cubic Co₄HfV₃ (Im3̄m) / r2SCAN-L / volume: 13.1 Å³ per atom
rhombohedral SrCd₂TeO₆ (R3̄) / MACE-MPA-0+D3(BJ) (machine-learned potential) / volume: 14.2 Å³ per atom
rhombohedral ordered Si₂.₅Ge₁.₅C (R3m), pressurized to 8 GPa / HSE12s / volume: 15.4 Å³ per atom
cubic NbAgCo₄ (F4̄3m) / DFT-LDA (remark: doubtful) / volume: 11.7 Å³ per atom
tetragonal NaMg₄SbBi₂ (P4/mmm) / DFT (r2SCAN) / volume: 30.4 Å³ per atom
rhombohedral LiAuH₂ (R3̄m) / DFT (r2SCAN) / volume: 10.7 Å³ per atom
trigonal NbSi₅C₆ (P3m1) / vdW-DF3-opt1 / volume: 11.1 Å³ per atom
monoclinic LuBiO₄ (P2/c) / DFT (PBEsol) / volume: 12.5 Å³ per atom
triclinic AuN₂Te (P1̄) / r2SCAN+rVV10 / volume: 25.5 Å³ per atom
monoclinic SrCaPtAg (C2) / SevenNet-0 (machine-learned potential) / volume: 27.0 Å³ per atom
MgCd6Se5Te2 (R3m) / MACE-MPA-0 (machine-learned potential) / volume: 31.8 Å³ per atom
tetragonal copper(I) tetrachloroaluminate (I4̄) / vdW-DF3-opt2 / volume: 23.1 Å³ per atom [lab value: CuAlCl4 (Pna21): volume 25.06 Å³/atom (293 K, diffraction)]